Calculated properties

Calculations on IrNiPd4 (Amm2) (-0.75% biaxial strain in the (001) plane) with r2SCAN (remark: doubtful: the run may have ended in a false, metastable or unconverged electronic or spin state) yield a DOS within ~0.2 eV of EF of 1.348 states/eV per atom, a spin polarization around the Fermi energy of -47.39 % and a largest local spin magnetic moment μ_spin of 1.080 μ_B.

Calculations on C6H16O14 (P-1) with HSE06+BSE yield a binding energy Eb of the lowest-energy direct exciton of 1.146 eV, an EX (lowest bright state) of 6.311 eV and a n(589 nm) with excitonic effects of 1.636.

With PBEsol, we obtain for FeRh3Al2 (P4/mmm) (-2.4% biaxial strain in the (001) plane, other dimensions held) an average nearest-neighbor distance ⟨dNN⟩ of 2.516 Å, a shortest center-to-vertex distance in the Al coordination polyhedron of 2.502 Å and a longest Al–neighbour distance in the first coordination sphere of 2.535 Å.

Measurements on CdS (P63mc) find a band gap of 2.45 eV (wurtzite, direct). With WC, we obtain for hexagonal cadmium monosulfide (started as wurtzite) a calculated bandgap energy of 1.06 eV.

With HSE06, we obtain for MgSc2Se2Te2 (C2) a calculated Eg^dir of 2.511 eV, a GH of 8.16 GPa, a Hill Young's modulus EH of 21.64 GPa, a Poisson's ratio (Voigt–Reuss–Hill average) of 0.327, a polycrystalline P-wave velocity of 2.916 km/s and a transverse wave speed cT in a polycrystalline solid of 1.480 km/s.

With r2SCAN, we obtain for La3AsS (P21/m) an average first-shell bond length around the La site of 3.028 Å.

As measured, BaAg2SnSe4 (I222) has a band gap of 1.42 eV (298 K, diffuse reflectance). Calculations on BaAg2SnSe4 (P-42c) with PBEsol (remark: doubtful: the cell's symmetry or starting geometry may have kept it from a lower structure) yield a calculated bandgap energy of 0.00 eV.

Calculations on ZnTiBr6 (Fm-3m) with PBEsol+U (remark: doubtful) yield a hole effective mass mh* harmonically averaged over directions of 0.955 m_e.

Calculations on In5GaSb5As (P3m1) (+1.5% biaxial strain in the (0001) plane) with HSE06 yield a calculated Eg^dir of 0.161 eV.

Calculations on InLuGe2O7 (C2/m) with MACE-MPA-0 (machine-learned potential) yield a bulk modulus B of 125 GPa.

With MACE-MPA-0+D3(BJ) (machine-learned potential), we obtain for Cu4Sb4Se3STe4 (Pm) (-3% biaxial strain in the (001) plane) a cell volume per atom of 23.7 Å³ per atom.

Calculations on ZrCu3S4 (P-43m) (-1% biaxial strain in the (001) plane) with PBEsol yield a DOS within ~0.2 eV of EF of 0.933 states/eV per atom, an elastic strain energy of 1.648 meV/atom and an average of the two in-plane principal stresses (tension taken as positive) of -1.004 GPa.

With PBEsol+D3(BJ), we obtain for InGa2Se3 (C2/m) a cell volume per atom of 24.7 Å³ per atom.

Calculations on RbCdCl2Br (P4/mmm) (on the lattice of CsCdCl2Br) with HSE06 yield a bulk modulus B of 28 GPa.

Calculations on IrAg2CuAl4 (P3m1) with vdW-DF yield a DOS within ~0.2 eV of EF of 0.224 states/eV per atom.

With PBEsol, we obtain for MgSc2Rh (P4/mmm) (on the lattice of MgSc2Co) a DOS within ~0.2 eV of EF of 0.688 states/eV per atom.

With WC, we obtain for ScNiZnAl (F-43m) a DOS within ~0.2 eV of EF of 0.490 states/eV per atom and a Fermi velocity averaged over the Fermi surface of 4.340 10⁵ m/s.

Calculations on BaPbScTiO6 (F-43m) with HSE06 yield a net magnetization of 0.10 μ_B/atom.

Calculations on Y2O2Te (I4/mmm) (+1% biaxial strain in the (110) plane) with PBEsol (remark: without LO-TO splitting) yield a top zone-centre optical mode of 519 cm-1.

Calculations on GeSb4S7 (P-3m1) with r2SCAN+rVV10 yield a cell volume per atom of 23.5 Å³ per atom.

With PBEsol+SOC, we obtain for Pt3Pd4Cu (I4/mmm) (at 15 GPa) a DOS within ~0.2 eV of EF of 1.214 states/eV per atom.

With LDA, we obtain for C2CuN2Se2 (C2/m) (at 0.5 GPa) a cell volume per atom of 16.2 Å³ per atom.

With r2SCAN, we obtain for Ba2MnSeO6 (P4/mmm) (remark: not the ground state) a net magnetization of 0.33 μ_B/atom.

With PBEsol, we obtain for NpCuSbO (P4/nmm) (+5.4% shear strain between [110] and [001]) a DOS within ~0.2 eV of EF of 1.522 states/eV per atom, a spin polarization around the Fermi energy of 87.46 %, a largest local spin magnetic moment μ_spin of 3.432 μ_B, an elastic strain energy of 8.285 meV/atom and a shear stress of 2.939 GPa.

Calculations on Mo3Au5 (Pmm2) with PET-OMat-S (machine-learned potential) yield a heat of formation of 0.16 eV atom⁻¹.

Calculations on GeSi7 (Cm) (+1.6% biaxial strain in the (010) plane) with GFN1-xTB (tight binding) (remark: doubtful) yield an electron band mass of 0.34 m_e.

With PBEsol, we obtain for BiSbSe3 (C2/m) a heat of formation of 0.00 eV atom⁻¹.

Calculations on Pb2ZrSnO6 (P4mm) with PBEsol yield an electron band mass of 0.37 m_e.

With EAM (force field), we obtain for Au4Cu3 (I4/mmm) (remark: doubtful: it relaxed to a cell whose proportions differ from the given one's by over 8%; without LO-TO splitting) a top zone-centre optical mode of 206 cm-1.

Calculations on CaCdPH (R-3m) (on the lattice of CaZnPH) with r2SCAN yield a GH of 47.53 GPa, a Hill Young's modulus EH of 121.5 GPa, a C11 of 174.4 GPa, a C12 of 81.33 GPa and a C13 of 57.69 GPa.

With rVV10, we obtain for W5Se2 (I4/mmm) a heat of formation of 0.09 eV atom⁻¹.

Calculations on In5Al3PSb7 (Pmm2) with PET-OMAD-S (machine-learned potential) yield a lowest optical-branch frequency at the BZ center (negative for an imaginary mode) of 31.40 cm-1.